Task: estimate the DFT-PBEsol result for monoclinic Sc2AlBN4 (space group Pm).
Answer: V/N 9.8 Å³/atom

Task: estimate the DFT (LDA) result for VB (space group Fm-3m) (-2.25% uniaxial strain along [110], other dimensions held).
Answer: mean nearest-neighbor separation 2.082 Å, smallest first-neighbour distance of boron 2.082 Å and longest center-to-vertex distance in the B coordination polyhedron 2.105 Å

Task: estimate the DFT-r2SCAN result for monoclinic NbVMoO8 (space group Cm).
Answer: smallest first-neighbour distance of vanadium 1.609 Å and longest center-to-vertex distance in the V coordination polyhedron 1.719 Å

Q: What does SCAN give for PtPdSi2 (space group Pmn21) (-4.5% uniaxial strain along [100])?
A: The electronic density of states near the Fermi level (within about 0.2 eV) is 0.267 states/eV per atom.

Q: What does MACE-MPA-0 (machine-learned potential) give for orthorhombic LaFeO3 (lanthanum iron oxide) (space group Imma) (at 3 gigapascals)?
A: The V/N is 12.4 Å³/atom.
In the lab, LaFeO3 (Pnma) at ambient pressure shows a volume of 12.14 Å³/atom (275 K, diffraction).

Task: estimate the DFT-PBEsol result for trigonal HfSnS4 (space group P-3m1) (at 0.5 gigapascals).
Answer: hole effective mass (harmonic mean over directions) 0.641 mₑ

Q: What does PET-MAD-S 1.6 (machine-learned potential) give for trigonal ordered Ga0.5Al0.5Sb (space group P3m1)?
A: The V/N is 29.2 Å³/atom.

Task: estimate the DFT-PBE result for hexagonal ordered Ta0.5Nb0.5N (space group P-6) (-1.5% (0001) biaxial strain, out-of-plane dimension fixed).
Answer: energy relative to the unstrained structure 11.96 meV atom⁻¹ and mean biaxial stress (tension positive) -11.36 GPa

Task: estimate the DFT (LDA) result for hexagonal Al2CO (aluminium monoxycarbide) (space group P-6m2) (at 3 gigapascals).
Answer: V/N 10.0 Å³/atom

Q: What does SevenNet-l3i5 (machine-learned potential) give for cubic RbKZn2F6 (space group Fm-3m)?
A: The ΔEf is -2.59 eV per atom.

Q: What does optB88-vdW give for trigonal NbWS2Se2 (space group P3m1) (ε_biax = +1% in the (0001) plane)?
A: The electronic density of states near the Fermi level (within about 0.2 eV) is 0.490 states/eV per atom.

Task: estimate the DFT-PBE result for tetragonal V2WC3 (space group I4/mmm).
Answer: theoretical band-gap energy 0.00 eV